When rock-salt GaAs (space group Fm-3m, no. 225) is calculated with DFT (r2SCAN), the bulk modulus is 86 GPa. Experiment gives GaAs (zincblende, F-43m) a bulk modulus of 74.8 GPa.
We ran DFT (PBEsol) on Cs2AgBiCl6 double perovskite and found that its density is 4.338 g/cm³, its mean distance to the nearest neighbour is 2.875 Å, its lattice constant a is 10.68 Å and its mean distance from the Bi site to its 6 nearest neighbours is 2.696 Å. When it is measured, a = 10.777 Å (double perovskite).
We ran MACE-MPA-0 (machine-learned potential) on C1 Hf1 Mo1 N1 (space group P3m1, no. 156) and found that its formation energy is -0.60 eV/atom.
When Cd1 Se1 (space group Fm-3m, no. 225) is calculated with DFT (LDA), the formation energy is -0.45 eV/atom. Experiment gives Cd1 Se1 (P63mc) a formation enthalpy of -0.748 eV per atom (at 298 K, from vapour pressures and emf measurements).
We ran DFT (PBEsol) on Ag2Hg (space group P6/mmm) and found that its formation energy is 0.08 eV/atom.
We ran DFT (r2SCAN) on Co1 Fe4 Pt3 (space group I4/mmm, no. 139) (under biaxial strain of -1.2% in the (001) plane) and found that its density of states within about 0.2 eV of the Fermi level is 0.808 states/eV per atom, its spin polarisation near the Fermi level is -59.95 % and its largest spin moment on one atom is 3.127 μB.
When Co2 Ga9 Gd1 (space group P6/mmm, no. 191) is calculated with PBE+U, the volume is 17.2 Å³/atom.
When NbSiC2 (space group P63mc) is calculated with DFT (PBE), the volume is 12.4 Å³/atom.
We ran vdW-DF-cx on Al2 Ni1 Ru1 (space group I4/mmm, no. 139) and found that its density of states within about 0.4 eV of the Fermi level is 0.363 states/eV per atom and its energy relative to the Cmmm order is 24.58 meV/atom.
When Ba2CaTi3O9 (space group Cmm2) is calculated with MACE-MPA-0 (machine-learned potential), the volume is 13.1 Å³/atom.
When Fe2 Ni2 O1 (space group Cmmm, no. 65) (-0.75% strain applied along the [001] axis) is calculated with DFT (PBEsol), the volume is 10.5 Å³/atom.
When Al2 C3 Cs3 Nb1 (space group P-62m, no. 189) is calculated with DFT (PBE) (remark: without LO-TO splitting), the highest zone-center phonon is 658 cm-1.
We ran MEAM (force field) on Fe6Co5Ni (space group Pmmm) and found that its volume is 11.6 Å³/atom.
When HfSnO4 (space group Pmc21) is calculated with DFT (PBEsol) (remark: doubtful), the electron effective mass is 0.58 m_e.
When Co1 Ir1 Ni2 Si8 (space group R-3m, no. 166) (uniaxially strained by +2% along [0001], zero transverse strain) is calculated with DFT (PBEsol), the mean distance to the nearest neighbour is 2.340 Å, the shortest distance from Ni to its first shell of neighbours is 2.345 Å and the longest distance from Ni to its first shell of neighbours is 2.384 Å.
We ran DFT (LDA) on defect chalcopyrite HgGa2Se4 (-0.75% strain applied along the [001] axis) and found that its hole mass (harmonic mean over directions) is 0.200 m_e.
When a free-standing 2D crystal of Bi1 Cl1 Te1 (uniaxial strain εxx = -0.8%, x ∥ shortest lattice vector) is calculated with SCAN (remark: doubtful), the electron affinity is 4.05 eV.
We ran PET-MAD-S 1.6 (machine-learned potential) on Br3 F3 La2 (space group P-6, no. 174) and found that its volume is 22.0 Å³/atom.
When Mo1 Ti1 (space group R-3m, no. 166) is calculated with r2SCAN+rVV10 (remark: doubtful: it includes the strain energy of another functional's geometry), the formation energy is 0.21 eV/atom.
When In2GaN2As (space group P3m1) (+2% uniaxial strain along [0001], other dimensions held) is calculated with PBE+D3, the energy relative to the unstrained cell is 4.179 meV/atom and the uniaxial stress, positive in tension is 3.399 GPa.
When cubic diamond (C) (under biaxial strain of +0.5% in the (111) plane) is calculated with DFT (PBEsol) (remark: without LO-TO splitting), the highest zone-center phonon is 1304 cm-1. In the lab, unstrained C (diamond, Fd-3m) shows a highest zone-centre phonon of 1333 cm⁻¹ (single crystal, confocal micro-Raman).
When rock-salt LaS (space group Fm-3m) is calculated with DFT (LDA) (remark: without LO-TO splitting), the highest zone-center phonon is 276 cm-1.
When ordered Hf0.5Ti0.5O2 (space group Pc, no. 7) is calculated with DFT (PBE) (remark: doubtful: it includes the strain energy of another functional's geometry), the formation energy is -3.21 eV/atom. Experiment gives HfTiO4 (orthorhombic alpha-PbO2 type, disordered, Pbcn) a formation enthalpy of -2034 kJ/mol (powder, 298 K, oxide-melt solution calorimetry with tabulated oxide enthalpies).
We ran GW (G0W0 from PBE) on ordered Mg0.5Hg0.5Cl2 (space group P-4m2, no. 115) (at a pressure of 4 GPa) and found that its calculated smallest direct gap is 4.040 eV.
When zinc-blende ZnTe is calculated with DFT (PBE), the birefringence (extraordinary less ordinary index) is 0.000.
When La3 Sn1 (space group Pm-3m, no. 221) is calculated with DFT (r2SCAN), the Poisson's ratio (Hill average) is 0.275, the longitudinal speed of sound in a polycrystal is 3.339 km/s, the transverse speed of sound in a polycrystal is 1.861 km/s and the elastic Debye temperature is 194.1 K.
We ran MACE-MPA-0+D3(BJ) (machine-learned potential) on Ga2TeSe (space group R3m) and found that its volume is 27.0 Å³/atom.
We ran hybrid DFT (HSE06) on Ni1 O4 S1 (space group Cmcm, no. 63) and found that its calculated band gap is 4.77 eV.
When rutile IrO2 (-2% strain applied along the [001] axis) is calculated with DFT (r2SCAN), the lattice constant a is 4.520 Å, the lattice constant c is 3.099 Å, the density is 11.76 g/cm³, the mean distance to the nearest neighbour is 1.958 Å, the shortest distance from Ir to its first shell of neighbours is 1.958 Å and the longest distance from Ir to its first shell of neighbours is 1.983 Å. In experiments on unstrained IrO2 (P42/mnm), the density is 11.7 g/cm³. In experiments on unstrained IrO2 (rutile, P42/mnm), a = 4.49, c = 3.14 Å.
We ran PBE+D3(BJ) on As3 I3 Sc1 V1 (space group Pm, no. 6) and found that its formation energy is -0.49 eV/atom.
We ran LAK on B1 C1 Os1 (space group P-6m2, no. 187) and found that its calculated band gap is 0.00 eV.
When bcc Nb is calculated with DFT (LDA), the volume is 17.1 Å³/atom. In experiments on Nb (Im-3m), the volume is 18.56 Å³/atom (diffraction).